DFT results

* HfNbP2 (R3m): SCAN volume 17 Å³ per atom
* Mg2Sc2Pd (I4/mmm): HISS volume 21 Å³ per atom
* BaSnPbO3 (Cc): r²SCAN volume 22 Å³ per atom
* MgSnHg2S4 (I-42m): HSE volume 27 Å³ per atom
* Zn2SiO4-III (Pnma), +1% biaxial strain parallel to (010): PET-OMat-S (machine-learned potential) volume 13 Å³ per atom [measured: unstrained Zn2SiO4 (R-3): volume 12.52 Å³/atom (diffraction)]
* AgZnAlSe3 (P1): HSE12s volume 24 Å³ per atom
* Cd2OS (P3m1), at 1 GPa: GGA-PBEsol volume 20 Å³ per atom
* MgLa2InN (P4/mmm): r2SCAN-L volume 24 Å³ per atom
* BaSr5SPo3Te2 (Cm): HSE volume 38 Å³ per atom
* SnBr2 (C2/m), +1.5% [100] uniaxial strain: r2SCAN+rVV10 volume 31 Å³ per atom
* Ti3CuN2 (P63/mmc): PET-MAD-S 1.6 (machine-learned potential) volume 11 Å³ per atom
* Ti5Pt (Cmmm): r²SCAN volume 16 Å³ per atom